{"formula": "WMoSi4", "sg": "C2/m, monoclinic", "case": "+1% equibiaxial strain in (001)", "xc": "DFT-PBEsol", "V/N [Å^3/atom]": 13.5}
{"formula": "MgSc7", "sg": "P-6m2", "case": "+2.4% biaxial strain in the (0001) plane", "xc": "PET-OMat-S (machine-learned potential)", "V/N [Å^3/atom]": 25.3}
{"formula": "Cr2MoO9", "sg": "P4/mmm, tetragonal", "case": "2.5 GPa", "xc": "DFT-PBEsol", "V/N [Å^3/atom]": 12.1}
{"formula": "α-MgH2", "sg": "P42/mnm", "xc": "PET-OMAD-S (machine-learned potential)", "V/N [Å^3/atom]": 10.0, "measured": "volume = 10.27 Å³/atom (diffraction)"}
{"formula": "SnMgO2", "sg": "P4mm, tetragonal", "xc": "optB88-vdW", "V/N [Å^3/atom]": 18.2}
{"formula": "Ga2InBAs4", "sg": "Pm", "case": "+1.2% biaxial strain in the (001) plane", "xc": "DFT-r2SCAN", "V/N [Å^3/atom]": 22.0}
{"formula": "SiGe5", "sg": "I-4m2", "xc": "PET-MAD-S 1.6 (machine-learned potential)", "V/N [Å^3/atom]": 22.4}
{"formula": "Ba2RuTaO6", "sg": "P4/mmm, tetragonal", "case": "+3.6% equibiaxial strain in (001)", "xc": "DFT-PBEsol", "V/N [Å^3/atom]": 14.0}
{"formula": "GeSc2Se2Te2", "sg": "Imm2, orthorhombic", "xc": "PET-MAD-S 1.6 (machine-learned potential)", "V/N [Å^3/atom]": 26.6}
{"formula": "B2 TiRu", "case": "6 GPa", "xc": "SevenNet-l3i5 (machine-learned potential)", "V/N [Å^3/atom]": 14.3, "measured": "TiRu (Pm-3m) at ambient pressure: volume = 14.47 Å³/atom (diffraction)"}
{"formula": "ZrTiSi2", "sg": "Pmmm, orthorhombic", "case": "16 GPa", "xc": "optB88-vdW", "V/N [Å^3/atom]": 14.9}
{"formula": "La7Pd3", "sg": "P63mc, hexagonal", "xc": "DFT-r2SCAN", "V/N [Å^3/atom]": 30.8}
{"formula": "CsPbIClBr", "sg": "Pmmm, orthorhombic", "xc": "DFT (LDA)", "V/N [Å^3/atom]": 39.8}
{"formula": "Cs2S3", "sg": "Cmc21, orthorhombic", "case": "+1% equibiaxial strain in (010)", "xc": "DFT-PBEsol", "V/N [Å^3/atom]": 33.2, "measured": "unstrained Cs2S3 (Cmc21): volume = 34.21 Å³/atom (diffraction)"}
{"formula": "RhIrO4", "sg": "Cmmm, orthorhombic", "case": "-2% equibiaxial strain in (100)", "xc": "PW91", "V/N [Å^3/atom]": 10.5}
{"formula": "SrScCu10", "sg": "P6/mmm", "xc": "CHGNet 0.3.0 (machine-learned potential)", "V/N [Å^3/atom]": 15.0}
{"formula": "hexagonal CdSe", "case": "-2.4% equibiaxial strain in (0001)", "xc": "bond-order (force field)", "V/N [Å^3/atom]": 26.8, "measured": "unstrained CdSe (P63mc): volume = 28.05 Å³/atom (diffraction)"}
{"formula": "2H-SiC", "sg": "P63mc, hexagonal", "case": "initial structure: wurtzite", "xc": "PBE+D3(BJ)", "V/N [Å^3/atom]": 10.3, "measured": "volume = 10.34 Å³/atom (diffraction)"}
{"formula": "BaSrTi2O6", "sg": "I4mm, tetragonal", "xc": "DFT-PBE", "V/N [Å^3/atom]": 12.9}
{"formula": "RuCo3Si8", "sg": "R-3m", "case": "at 2 GPa", "xc": "GFN1-xTB (tight binding)", "V/N [Å^3/atom]": 14.2}
{"formula": "BeZn3Te4", "sg": "Cm", "case": "+1% uniaxial strain along [001]", "xc": "MACE-MPA-0 (machine-learned potential)", "V/N [Å^3/atom]": 28.1}
{"formula": "HfZrTi2Si4", "sg": "Pm, monoclinic", "xc": "DFT-PBE", "V/N [Å^3/atom]": 16.4}
{"formula": "SnSi3", "sg": "P3m1, trigonal", "case": "-1.6% equibiaxial strain in (0001)", "xc": "GFN1-xTB (tight binding)", "V/N [Å^3/atom]": 23.6}
{"formula": "MoRu2Al", "sg": "Fm-3m", "xc": "optB88-vdW", "V/N [Å^3/atom]": 14.4}